| Compound | Space group | System | experimental value | Method | Result |
|---|---|---|---|---|---|
| ReFeNi2 | C2/m | - | - | r2SCAN meta-GGA | formation energy from the elements -0.02 eV atom⁻¹ |
| CaCu₂(BO₃)₂ | I-42m | - | - | r2SCAN+U | G 33 GPa; modulus of elasticity 89 GPa |
| La₂Cu₂O₅ | Pbam | - | - | r2SCAN+U | net magnetisation per magnetic atom with non-collinear spins allowed 0.00 μB |
| K₈SrCaW₄ReO₂₀(AsO₄) | R3 | - | - | HSE06 hybrid DFT | calculated smallest valence-to-conduction band separation at the same k-point 4.16 eV; volumetric mass density 4.38 g/cc; E_compound − E_competing phases 39 meV atom⁻¹ |
| TbInZrS₅ | Cmc2₁ | - | - | r2SCAN+rVV10 | formation energy from the elements -1.62 eV atom⁻¹ |
| Fe₄W₂O₉ | C2 | - | - | r2SCAN+U | volumetric mass density 7.21 g/cc |
| Ag₃VO₄ | R3c | - | - | r2SCAN meta-GGA | electronic contribution to the dielectric constant from r2SCAN 5.66 |
| Ca₄O₃ | P-3 | - | - | r2SCAN meta-GGA | V/N 17.5 Å3/atom |
| CuWF₈ | P-1 | - | - | r2SCAN+rVV10 | V/N 14.0 Å3/atom |
| Li₄TeO₅ | I4/m | - | - | HSE06 hybrid DFT | calculated band-gap energy 4.56 eV |
| Pd13S2 | P-1 | (103) surface | - | r2SCAN meta-GGA | electron work function 4.96 eV |
| Sb₂Te₃ | Pbcn | - | - | HSE06 hybrid DFT | calculated smallest valence-to-conduction band separation at the same k-point 0.61 eV |
| ZrGe₂N₄ | P2₁/m | - | - | r2SCAN meta-GGA | formation energy from the elements -0.65 eV atom⁻¹ |
| LaYMn₂As₂Te₂ | Pmm2 | - | - | r2SCAN+rVV10 | V/N 26.2 Å3/atom |
| Sc₃Pt₃SiP₂ | P-62m | - | - | r2SCAN meta-GGA | V/N 15.8 Å3/atom |
| La₂CoZn₄ | P4/nmm | - | - | r2SCAN meta-GGA | G 25 GPa; modulus of elasticity 68 GPa |
| ScMoO4F | Pnma | - | - | HSE06 hybrid DFT | V/N 18.5 Å3/atom |
| Ga₃ZrO₆ | Pc | - | - | r2SCAN meta-GGA | V/N 11.1 Å3/atom |
| AgAu(OH)₂ | P1 | - | - | r2SCAN+rVV10 | largest atomic magnetic moment 0.16 μB; magnetization 0.00 T; magnitude of the spin polarization at the Fermi level 22 %; energy gain of the FM state over the most stable alternative spin configuration 15 meV per magnetic atom |
| HfCr2 | Fd-3m | - | - | r2SCAN+rVV10 | calculated band-gap energy 0.00 eV |
| MnGeO2(BO3) | P21/c | - | - | r2SCAN+U | largest atomic magnetic moment 3.41 μB; magnetization 0.64 T; energy gain of the FM state over the most stable alternative spin configuration 1 meV per magnetic atom |
| CoInSn₂ | Imma | - | - | r2SCAN meta-GGA | magnetization M 0.00 μ_B/atom |
| AgMn₃F₈ | P-1 | - | - | r2SCAN+U | formation energy from the elements -2.60 eV atom⁻¹ |
| ordered In₀.₂₅Ga₀.₇₅N | Cm | - | In0.25Ga0.75N (alloy, wurtzite, P63mc): band gap = 2.71 eV (film, spectroscopic ellipsometry) | HSE06 hybrid DFT | calculated smallest valence-to-conduction band separation at the same k-point 2.28 eV |